First-principles data

1. HfLi5P3 [C2/c]: PBE heat of formation -0.82 eV per atom
2. PbZnCo4 [P-6m2]: optB88-vdW density of states within about 0.2 eV of the Fermi energy 1.698 states/eV per atom, spin polarisation near the Fermi level -63.87 %, largest single-site spin moment (m_max) 1.548 μ_B
3. PtTe2 [P-3m1], at 4.5 GPa: LDA ρ0 × λ (∥ c) 15.80 10⁻¹⁶ Ω m²
4. ordered PdGe0.4Si0.6 [C2/m]: r2SCAN V/N 15.8 A^3/atom
5. W2O3S3 [Cmmm]: CHGNet 0.3.0 (machine-learned potential) lowest q = 0 optical phonon frequency ν_opt (minus sign if imaginary) -192.4 cm-1
6. RuOsB4 [Pmm2], biaxially strained by -2% in the (001) plane: MACE-MPA-0 (machine-learned potential) elastic strain energy 14.63 meV/atom, average in-plane normal stress (+ tensile, − compressive) -13.89 GPa
7. AlB2-type LuB2 [P6/mmm], -1.5% biaxial strain in the (0001) plane, other dimensions held: AM05 density of states within about 0.2 eV of the Fermi energy 0.300 states/eV per atom, average Fermi velocity 6.907 10⁵ m/s
8. Zn3SSe2 [P3m1], under uniaxial strain of +1% in the [1-100] direction, other dimensions fixed: PBEsol lowest q = 0 optical phonon frequency ν_opt (minus sign if imaginary) 48.35 cm-1
9. AlSc2Y2N5 [R3m]: PBEsol V/N 11.8 A^3/atom
10. GaSe (gallium selenide), sheet: PW91 lowest q = 0 optical phonon frequency ν_opt (minus sign if imaginary) 53.82 cm-1
11. cesium tin(IV) iodide double perovskite, uniaxially strained by -1% along [001]: PBEsol V/N 42.7 A^3/atom; vs measured: unstrained Cs2SnI6 (Fm-3m): volume = 43.67 Å³/atom (293 K, diffraction)
12. NbHf3O8 [Pm-3m]: r2SCAN+rVV10 V/N 10.5 A^3/atom
13. TiCu [P-6m2], -1.6% biaxial strain in the (0001) plane: MACE-MPA-0 (machine-learned potential) (remark: without LO-TO splitting) ω_max(Γ) 228 cm-1
14. NaAgClBr [R3m], +1.5% biaxial strain in the (0001) plane, other dimensions held: PBEsol average nearest-neighbor distance ⟨dNN⟩ 2.816 Å, smallest first-neighbour distance of sodium 2.817 Å, d_max from Na to its first coordination shell 3.008 Å
15. AlPd3 [Pm-3m]: PBEsol (remark: without LO-TO splitting) ω_max(Γ) 240 cm-1
16. Sc2Te3, sheet: LDA E_vac − E_CBM 5.02 eV
17. CaF2 (calcium fluoride) [Fm-3m], uniaxially strained by +2% along [001]: PBEsol lowest q = 0 optical phonon frequency ν_opt (minus sign if imaginary) 245.9 cm-1, mean electronic dielectric constant ε∞ 2.306; vs measured: unstrained CaF2 (Fm-3m): electronic permittivity = 2.04
18. GeO (germanium monoxide), sheet: PBEsol CBM effective mass 0.64 m_0
19. TiWSSe3 [P3m1], biaxially strained by -4.5% in the (0001) plane: r2SCAN+rVV10 density of states within about 0.2 eV of the Fermi energy 0.241 states/eV per atom
20. CuAu-ordered In0.5Ga0.5Sb: r2SCAN a-axis lattice constant 4.483 Å, cell parameter along the c axis 6.362 Å, mass density 5.559 g/cm³, average nearest-neighbor distance ⟨dNN⟩ 2.718 Å, smallest first-neighbour distance of gallium 2.686 Å, d_max from Ga to its first coordination shell 2.686 Å
21. Ga3PAs2 [P3m1], (0001)-plane biaxial strain: +1.5%, cell clamped out of plane: HSE06@PBE (remark: doubtful: the k-mesh, or the interpolation on it, may be too coarse) theoretical VBM–CBM gap 1.02 eV
22. LiBiPb2O6 [R3], -1.5% biaxial strain in the (0001) plane: vdW-DF-C09 elastic strain energy 3.478 meV/atom, average in-plane normal stress (+ tensile, − compressive) -2.629 GPa
23. TiNb3N4 [P-6m2], biaxially strained by -1% in the (0001) plane: PBE a-axis lattice constant 2.919 Å, cell parameter along the c axis 11.37 Å, mass density 7.575 g/cm³, average nearest-neighbor distance ⟨dNN⟩ 2.197 Å, smallest first-neighbour distance of titanium 2.176 Å, d_max from Ti to its first coordination shell 2.176 Å
24. LiBGeO4 [I-4], biaxially strained by +1.2% in the (001) plane: PBEsol a-axis lattice constant 4.564 Å, cell parameter along the c axis 6.818 Å, mass density 3.610 g/cm³, average nearest-neighbor distance ⟨dNN⟩ 1.594 Å, smallest first-neighbour distance of oxygen 1.476 Å, d_max from O to its first coordination shell 1.476 Å; vs measured: unstrained LiBGeO4 (I-4): a = 4.501, c = 6.898 Å